Simulation summary

Within HSE06, Ta4Pt3 [P6/mmm, #191] (lattice fixed to that of Ta4Co3) (remark: doubtful) is found to have an electronic density of states near the Fermi level (within about 0.2 eV) of 0.350 states/eV per atom. Zr5Ga [P4/mmm, #123] was studied in LDA, where its electronic density of states near the Fermi level (within about 0.2 eV) equals 1.055 states/eV per atom. Within LDA, In3AlAs3Bi [R3m, #160] is found to have an electronic density of states near the Fermi level (within about 0.2 eV) of 0.084 states/eV per atom. Within r²SCAN+rVV10, Sn2Zn3SeTe4 [R-3m, #166] (remark: doubtful) is found to have an electronic density of states near the Fermi level (within about 0.2 eV) of 0.174 states/eV per atom. ordered Hf0.25Zr0.5Ti0.25N [Pmmm, #47] was studied in LDA, where its electronic density of states near the Fermi level (within about 0.2 eV) equals 0.354 states/eV per atom. Within HSE06, TiMoP [Pmmn, #59] is found to have an electronic density of states near the Fermi level (within about 0.2 eV) of 0.498 states/eV per atom. Within PBEsol, Ba2MgAu [P4/mmm, #123] is found to have an electronic density of states near the Fermi level (within about 0.2 eV) of 0.962 states/eV per atom, a mean Fermi speed of 4.175 10⁵ m/s, a polycrystalline shear modulus in the Voigt-Reuss-Hill approximation of 13.09 GPa, a Young's modulus (Voigt–Reuss–Hill average) of 33.48 GPa, an elastic constant C11 of 44.04 GPa and an elastic constant C12 of 17.71 GPa. nickel disilicide (NiSi2) [I4/mcm, #140] (lattice fixed to that of NiAl2) was studied in PBEsol, where its electronic density of states near the Fermi level (within about 0.2 eV) equals 0.437 states/eV per atom, its unscreened plasma energy averaged over polarisation directions equals 5.591 eV, its basal-plane Drude plasma energy ħω_p equals 5.885 eV, its ⟨ρλ⟩ (orientational average) equals 10.28 10⁻¹⁶ Ω m² and its ab-plane ρ × λ equals 9.411 10⁻¹⁶ Ω m². In experiments on unstrained NiSi2 (Fm-3m), the plasma energy is 4.6 eV.